Computed values

At the r²SCAN+rVV10 level, Ti2HgSi2N5 (R-3m) shows a crystallographic density D_x of 6.06 g/cm^3, a cohesive energy E_c of 5.79 eV/atom and a density of states at the Fermi energy of 0.16 per eV per atom. At the hybrid DFT (HSE06) level, NbGaPb2O6 (R3) shows a computed energy gap of 3.71 eV. At the evGW0 level, rhombohedral perovskite CsGeI3 shows a computed energy gap of 1.38 eV. As measured, CsGeI3 (R3m) has a band gap of 1.63 eV. According to r²SCAN, averaged at 300 K, Ga2InLuO6 (Cm) has a mean hole effective mass m_h* of 2.65 m_e. At the DFT (PBE) level, SnPd2 (P6_3/mmc) shows an E_form of -0.50 eV/atom. According to r²SCAN+rVV10, NbSb (Cmcm) has a net magnetic moment μ of 0.00 μB per atom. According to Boltzmann equation in r²SCAN, WSc2N4 (Fd-3m) (temperature: 300, grain: 50) has an orientation-averaged phonon thermal conductivity at 300 K from r²SCAN Boltzmann transport calculations of 19.19 W/m-K and a phonon thermal conductivity for 50 nm grains at 300 K calculated with r2SCAN of 6.7 W/m-K. According to r²SCAN, from the optical spectrum, 1T-TaS2 has a free-carrier plasma energy of 4.59 eV. When TaS2 (P63/mmc) is measured, the plasma energy is 2.98 eV (single crystal, in the basal plane, in-plane reflectivity). At the DFT (PBEsol) level, MoLiN2 (R3m) shows an intrinsic (phonon-limited) resistivity along the easy transport direction at 300 K of 94.48 μΩ-cm, an electrical resistivity anisotropy ratio (max/min) of 3.70, a Ziman resistivity ρ_e-ph at T = 77 K of 17.23 μΩ-cm, a phonon-limited TCR at 300 K of 0.40 % per K, a Drude relaxation time at 300 K of 1.9 fs and a DFT-PBEsol intraband plasma frequency of 4.51 eV. At the DFT (r2SCAN) level, NiVSb (P6_3/mmc) shows a spectral width of the hyperbolic region of 0.00 eV, a CIE 1976 a,b chroma of 3, a L* colour parameter of 76, an a* (CIE 1976 L*a*b*) of 0.00, a CIE b* of 3 and a smallest principal plasma frequency ħω_p of 2.44 eV. According to PBEsol, with HSE06's band energies, AuCl (P4_2/ncm) (carriers: holes) has an acoustic-phonon share of the inverse hole mobility 1/μ_h (nearest 5%) of 5 % and a hole density-of-states effective mass (HSE06 bands) of 2.33 m_e. At the r²SCAN, from the Fermi surface level, RhCaP (Pnma) shows an average unscreened plasma frequency of 3.16 eV.